Calculated properties

Task: estimate the DFT-PBEsol result for MoSi2-type PdZr₂ (I4/mmm, tetragonal) (remark: doubtful).
Answer: D(E) averaged from about 0.2 eV below to about 0.2 eV above EF 0.674 states/eV per atom and Fermi-surface average of vF 4.257 10⁵ m/s

Task: estimate the hybrid DFT (HSE06) result for Au₅Cr (C2/m, monoclinic) (remark: not the ground state).
Answer: net magnetic moment μ 0.76 Bohr magnetons per atom

Q: What does optB86b-vdW give for Au₄BrI₃S₄ (P1, triclinic) (remark: doubtful: it includes the strain energy of another functional's geometry)?
A: The energy of mixing ΔE_mix (reference states: AuSBr and AuSI, both in space group P1̄) is 0.129 meV per atom.

Task: estimate the DFT (r2SCAN) result for As₃Be₄Cs (P4/mmm, tetragonal).
Answer: conduction-band effective mass 0.36 m0

When NV2 (P-31m) is measured, the formation enthalpy is -264.5 kJ/mol (298 K).
Q: What does DFT (r2SCAN) give for NV₂ (Pnnm, orthorhombic)?
A: The formation energy per atom is -1.08 eV atom⁻¹.

Q: What does DFT (LDA) give for HfZn₃Zr₂ (P4/mmm, tetragonal)?
A: The D(E) averaged from about 0.2 eV below to about 0.2 eV above EF is 0.240 states/eV per atom.

Q: What does DFT (r2SCAN) give for K2LiScI6 (I4/m)?
A: The mass per unit volume is 3.858 g/cm^3, the avg. NN distance rNN is 3.052 Å, the unit cell dimension a is 7.983 Å, the unit-cell edge length c is 12.04 Å and the mean I–neighbor distance (2 nearest neighbors) is 2.947 Å.

Q: What does DFT-PBEsol give for Nb7Pt (P4/mmm) (remark: without LO-TO splitting)?
A: The highest phonon wavenumber at q = 0 (without LO–TO splitting) is 249 cm⁻¹.

Q: What does hybrid DFT (HSE06) give for Ba₄CaTe₅ (I4/mmm, tetragonal)?
A: The volume per atom is 41.7 Å³ per atom.

Q: What does DFT (r2SCAN) give for Au3TlTiS4 (P-43m)?
A: The mass per unit volume is 7.201 g/cm^3, the avg. NN distance rNN is 2.452 Å, the unit cell dimension a is 6.073 Å and the mean Au–neighbor distance (4 nearest neighbors) is 2.538 Å.

Q: What does PET-OMAD-S (machine-learned potential) give for Al₂Ga₃N₃P₂ (R3m, rhombohedral)?
A: The modulus of rigidity (Hill average) is 60.31 GPa, the polycrystalline Young's modulus (Hill) is 155.3 GPa, the elastic stiffness constant C11 is 193.0 GPa, the elastic stiffness constant C12 is 81.52 GPa, the elastic stiffness constant C13 is 69.58 GPa and the elastic stiffness constant C33 is 278.6 GPa.

Task: estimate the DFT-PBEsol result for AgGa₃Sr₂ (P6̄m2, hexagonal).
Answer: lowest zone-centre optic mode frequency (negative when imaginary) 48.51 cm⁻¹, phonon-limited basal-plane resistivity at 300 K 42.82 μΩ cm, phonon contribution to the c-axis resistivity at 300 K 53.09 μΩ cm, electron-phonon coupling strength λ 0.716 and conduction-electron mean free path at 300 K 3.330 nm

Q: What does DFT-PBEsol give for Ba₂GeN₄Si (I4̄, tetragonal)?
A: The bulk modulus is 125 GPa.

Task: estimate the DFT-PBEsol result for C₂Ti₃ (P3̄m1, trigonal).
Answer: formation energy per atom -0.81 eV atom⁻¹

Q: What does hybrid DFT (HSE06) give for At₂Cs₂Na₂O (I4/mmm, tetragonal)?
A: The theoretical direct band gap is 2.360 eV, the modulus of rigidity (Hill average) is 4.41 GPa, the polycrystalline Young's modulus (Hill) is 11.67 GPa, the elastic stiffness constant C11 is 21.84 GPa, the elastic stiffness constant C12 is 21.08 GPa and the elastic stiffness constant C13 is 2.34 GPa.

Q: What does DFT-PBEsol give for Ba₂FeH₆ (Fm3̄m, cubic)?
A: The direction-averaged hole mass mh (harmonic mean) is 6.338 m0, the modulus of rigidity (Hill average) is 21.80 GPa, the polycrystalline Young's modulus (Hill) is 56.59 GPa, the elastic stiffness constant C11 is 87.74 GPa and the elastic stiffness constant C12 is 26.17 GPa.

Task: estimate the DFT (LDA) result for CrSe₄Te₂W₂ (P3m1, trigonal) (remark: not the ground state; doubtful).
Answer: direction-averaged hole mass mh (harmonic mean) 1.554 m0

Q: What does DFT (r2SCAN) give for PRu₂SiY (I4mm, tetragonal) (at the lattice parameters of YFe₂SiP)?
A: The avg. NN distance rNN is 2.409 Å and the mean distance d_avg of the 4 nearest atoms from the Ru site is 2.278 Å.

Q: What does DFT (r2SCAN) give for HfO₈SiZr₂ (I4̄2m, tetragonal) (at 5 GPa)?
A: The lowest zone-centre optic mode frequency (negative when imaginary) is 134.6 cm⁻¹, the ⟨ε∞⟩ is 4.519, the mean long-wavelength refractive index is 2.126 and the double refraction (ne − no) is -0.073.

Task: estimate the DFT-PBEsol result for Cl₆Rb₂Sn (R3̄, rhombohedral).
Answer: mass per unit volume 3.235 g/cm^3, avg. NN distance rNN 2.687 Å, unit cell dimension a 7.146 Å, unit-cell edge length c 17.49 Å and mean distance d_avg of the 6 nearest atoms from the Sn site 2.446 Å

Experiment gives Cl3Ga (C2/m) at ambient pressure a volume of 29.31 Å³/atom (diffraction).
Q: What does HSE06+D3(BJ) give for Cl₃Ga (R3̄, rhombohedral) (at 3 GPa)?
A: The volume per atom is 20.3 Å³ per atom.

Q: What does hybrid DFT (HSE06) give for Cd₄HgMgSe₅Te (Cm, monoclinic)?
A: The theoretical direct band gap is 1.284 eV.

Q: What does DFT (r2SCAN) give for AlMgSi₂Y (P3m1, trigonal)?
A: The D(E) averaged from about 0.2 eV below to about 0.2 eV above EF is 0.145 states/eV per atom.

Task: estimate the hybrid DFT (HSE06) result for AgLaSi (I4₁md, tetragonal) (at the lattice parameters of LaZnSi).
Answer: D(E) averaged from about 0.2 eV below to about 0.2 eV above EF 0.515 states/eV per atom